Calculated properties

TASK predicts that SnFe<sub>3</sub> (space group P6<sub>3</sub>/mmc) has a density of states within about 0.4 eV of the Fermi energy of 0.488 states/eV per atom, a spin polarization near E<sub>F</sub> of -34.88 % and a maximum site-projected spin moment of 2.738 Bohr magnetons. In the lab, it shows an ordered moment of 2.2 μB (for Fe, saturation magnetisation). r2SCAN+rVV10 gives a neutral vacant Ni site in NiCoTi<sub>2</sub>Si<sub>2</sub> (space group Pmc2<sub>1</sub>) (24-atom host supercell) (remark: doubtful: the average over energy may be far from the value at the Fermi level itself, and can even change the other way) a density of states within about 0.4 eV of the Fermi energy of 0.715 states/eV per atom.